| compound | symmetry | case | method | remark | result | experiment |
|---|---|---|---|---|---|---|
| Ga$_2$GeN$_4$Zn | Pmm2, No. 25 | at the lattice parameters of ZnGa$_2$SnN$_4$ | rVV10 | doubtful: the gap is so narrow that the bands may be crossed or inverted | calculated direct gap E$_g$,dir 0.112 eV | unstrained Ga2GeN4Zn (alloy, P63mc): band gap 3.02 eV |
| BiBrCa$_4$Te$_2$ | I4/mmm, No. 139 | P = 0.5 GPa | MACE-MPA-0 (machine-learned potential) | without LO-TO splitting | highest-frequency Γ mode without LO–TO splitting 172 cm⁻¹ | - |
| HgO | P3221 | +1.6% uniaxial strain along [0001] | rVV10 | - | lowest optical phonon frequency at Γ (imaginary shown as negative) 36.01 cm⁻¹ | - |
| CaNiCu$_4$ intermetallic | P$\bar{6}$m2, No. 187 | - | SevenNet-0 (machine-learned potential) | - | average volume per atom 15 Å³/atom | - |
| InGaTe$_3$ (indium gallium telluride) | Cmc2$_1$, No. 36 | uniaxial [100] strain of +3% | PET-MAD-S 1.6+D3(BJ) (machine-learned potential) | - | energy difference ΔE with respect to the unstrained lattice 4.491 meV/atom; stress along the uniaxial loading direction (positive for tension) 1.463 GPa | - |
| Cl$_6$HgKNaPb | R3, No. 146 | - | DFT (LDA) | doubtful: it includes the strain energy of another functional's geometry | E$_{form}$ -1.4 eV atom⁻¹ | - |
| tetragonal zircon BiO$_4$V | - | uniaxial [100] strain of -0.8% | PBE0 | - | calculated direct gap E$_g$,dir 4.556 eV; energy difference ΔE with respect to the unstrained lattice 0.488 meV/atom; stress along the uniaxial loading direction (positive for tension) -1.390 GPa | - |
| MgNbCu$_4$ intermetallic | F$\bar{4}$3m, No. 216 | - | DFT-HSE06 | without LO-TO splitting | highest-frequency Γ mode without LO–TO splitting 321 cm⁻¹ | - |